## Sr2PbHfO6 (Fm-3m)
PBEsol results
remark: doubtful
harmonic average of the effective mass of holes over crystal directions: 1.212 m0

## monoclinic MoSnS$_{2}$Se$_{2}$ (Cm), atomically thin sheet, 1 layer thick
r²SCAN results
work function φ: 5.63 eV

## rhombohedral ordered GaSe$_{0.5}$S$_{0.5}$ (R3m), atomically thin sheet, 1 layer thick
HSE06@PBE results
remark: doubtful
electron affinity: 3.30 eV

## orthorhombic CoMnP (Pnma)
PBEsol results
average volume per atom: 10.8 Å3/atom
experiment: volume 11.68 Å³/atom (diffraction)